Simulation summary

compound; space group; case; method; remark; result; expt.
CrFeY₃N₅; Imm2, orthorhombic; -; DFT (r2SCAN); -; K0 177 GPa; -
RaAg2Hg2S4; P4/nbm; -; hybrid DFT (HSE06); -; calculated direct band gap 2.52 eV; -
NiTcO3; R-3; -; DFT (r2SCAN); -; formation energy from the elements -1.45 eV atom⁻¹; -
CsS₃; P-1, triclinic; -; DFT-PBE; -; calculated direct band gap 1.73 eV; -
CaSiB₂O₆; Ibam, orthorhombic; -; DFT-PBE; -; magnetization M 0.00 μ_B/atom; -
HgIBr; Pmmn; -; r²SCAN+D3; -; volume per atom 36.8 A^3/atom; -
AgK; Pm-3m, cubic; -; DFT (r2SCAN); -; magnetization M 0.00 μ_B/atom; -
GeSb₂Te₄; R3m, rhombohedral; -; r²SCAN+rVV10; -; formation energy from the elements -0.10 eV atom⁻¹; GeSb2Te4 (layered tetradymite-like, R-3m): formation enthalpy -79.14 kJ/mol (298 K, silver-saturated, extrapolated from 455-505 K, EMF of galvanic cells)
BiSrLi; F-43m, cubic; -; DFT (r2SCAN); -; "volumetric mass density 4.72 g cm⁻³; cohesion energy 2.74 eV atom⁻¹"; -
AgBrCl; C2/m, monoclinic; -; HSEsol; -; "calculated direct band gap 2.50 eV; volumetric mass density 5.03 g cm⁻³; energy above the convex hull of competing phases 16 meV atom⁻¹"; -
Ti₄Si₂O₁₁; P-1, triclinic; -; DFT (r2SCAN); -; "volumetric mass density 3.87 g cm⁻³; energy above the convex hull of competing phases 33 meV atom⁻¹; cohesion energy 6.63 eV atom⁻¹; electronic DOS g(EF) 0.08 per eV per atom"; -
TiCuLaBa₂O₇; I4mm, tetragonal; -; DFT (r2SCAN); -; "maximum on-site magnetic moment 0.77 μ_B; magnetic polarization J 0.00 T; magnetic energy difference ΔE = E_other − EFM (lowest-energy other order) -166 meV per magnetic atom"; -
Mo₂ClF₅; I-4m2, tetragonal; -; r²SCAN+U; -; volumetric mass density 2.97 g cm⁻³; -
Os₃Cr; P6₃/mmc, hexagonal; -; DFT (r2SCAN); -; "shear modulus 224 GPa; Young's modulus (Y) 563 GPa"; -
TiAg₂Br₆; R3, rhombohedral; -; GW (G0W0@r²SCAN); -; calculated band gap Eg 1.94 eV; -
LuGdO₃; Pnma, orthorhombic; -; hybrid DFT (HSE06); -; calculated band gap Eg 6.08 eV; -
kagome Sn₂Fe₃; -; -; DFT (r2SCAN); -; volume per atom 16.4 A^3/atom; -
SnRh₃; I4/mmm, tetragonal; -; DFT (r2SCAN); -; "shear modulus 86 GPa; Young's modulus (Y) 228 GPa"; -
LiHSO₄; P2₁/c, monoclinic; -; r²SCAN+rVV10; -; calculated band gap Eg 6.91 eV; -
Tl₂Au₃Te₂; Pmmn, orthorhombic; -; r²SCAN+rVV10; -; formation energy from the elements -0.15 eV atom⁻¹; -
NbMnI₆; P312, trigonal; -; r²SCAN+U+rVV10; -; volume per atom 36.5 A^3/atom; -
CrPdO₄; Cmcm, orthorhombic; -; hybrid DFT (HSE06); -; calculated band gap Eg 1.75 eV; -
NaAgHg2F6; R3; -; r²SCAN+rVV10; -; "volumetric mass density 7.59 g cm⁻³; energy above the convex hull of competing phases 38 meV atom⁻¹; cohesion energy 2.89 eV atom⁻¹"; -
Na4TlCl5; I4/m; -; r²SCAN+rVV10; -; "volumetric mass density 3.25 g cm⁻³; energy above the convex hull of competing phases 47 meV atom⁻¹; cohesion energy 3.26 eV atom⁻¹"; -
UBaSb₂N; P4/nmm, tetragonal; -; DFT (r2SCAN); the magnetic order is undecided; magnetization M 0.25 μ_B/atom; -
Ra5SrO(O2)5; P4/mmm; -; r²SCAN+rVV10; -; "shear modulus 40 GPa; Young's modulus (Y) 102 GPa"; -
VIn₃F₆; P1, triclinic; -; r²SCAN+U; -; calculated direct band gap 1.68 eV; -
YTlK₂O₄; P2/m, monoclinic; -; DFT (r2SCAN); -; formation energy from the elements -2.07 eV atom⁻¹; -
BiSnCs; P6₃mc, hexagonal; -; hybrid DFT (HSE06); -; calculated band gap Eg 0.27 eV; -
KSbS2; C2/c; start: r²SCAN; GW (G0W0@r²SCAN); -; calculated band gap Eg 2.74 eV; band gap 1.67 eV (polycrystal, 300 K, database entry flagged as not calculated)
SiClF3; R3m; -; hybrid DFT (HSE06); -; calculated band gap Eg 8.03 eV; -
MnNa₂OF₄; P4/m, tetragonal; -; r²SCAN+U; -; magnetization M 0.00 μ_B/atom; -